When Pt7Al (Fm-3m) is calculated with DFT-LDA, the atomic volume is 14.6 A^3/atom.
We ran DFT (PBEsol) on CmPd3 (#221) (uniaxial strain ∥ [110]: +3%) and found that its atomic volume is 17.3 A^3/atom.
When Mg3Pb3Cu4In4 (C2/m) (C2/m order with 100% unlike pairs) is calculated with DFT (PBEsol), the atomic volume is 20.7 A^3/atom.
When SnCdGeO5 (#15) is calculated with SevenNet-l3i5 (machine-learned potential), the atomic volume is 13.4 A^3/atom.
We ran DFT (PBEsol) on PbGe2SeTe2 (I4/mmm) and found that its atomic volume is 26.7 A^3/atom.
When Al3Ga5N5As3 (#6) is calculated with PET-OMat-S (machine-learned potential), the atomic volume is 15.8 A^3/atom.
When U2RuC2 (I4/mmm) is calculated with MACE-MPA-0 (machine-learned potential), the atomic volume is 14.7 A^3/atom.
When In3GaAs2Sb2 (Amm2) (-1% biaxial strain in the (010) plane) is calculated with r2SCAN meta-GGA, the atomic volume is 29.9 A^3/atom.
When Cs2NaCoC6N6 (Fm-3m) (+2.4% biaxial strain in the (001) plane) is calculated with r2SCAN meta-GGA, the atomic volume is 20.8 A^3/atom.
When MgGeAl2In2O8 (#8) is calculated with DFT (PBEsol), the atomic volume is 11.4 A^3/atom.
We ran MACE-MPA-0 (machine-learned potential) on Bi3CdMg3Cs (#25) and found that its atomic volume is 34.8 A^3/atom.
When Ga4N3F3 (#8) is calculated with DFT (PBEsol), the atomic volume is 11.1 A^3/atom.
When C8H6N2O2S4 (#2) is calculated with BEEF-vdW, the atomic volume is 14.0 A^3/atom. When it is measured, the volume is 12.81 Å³/atom (298 K, diffraction).
We ran r2SCAN meta-GGA on Ag2SbInTe4 (C2) and found that its atomic volume is 35.7 A^3/atom.
We ran DFT (PBEsol) on Nb4Ta5 (#139) (uniaxial strain ∥ [001]: -1.5%) and found that its atomic volume is 17.5 A^3/atom.
When Be3Hg2Se3Te2 (#8) is calculated with r2SCAN meta-GGA, the atomic volume is 23.7 A^3/atom.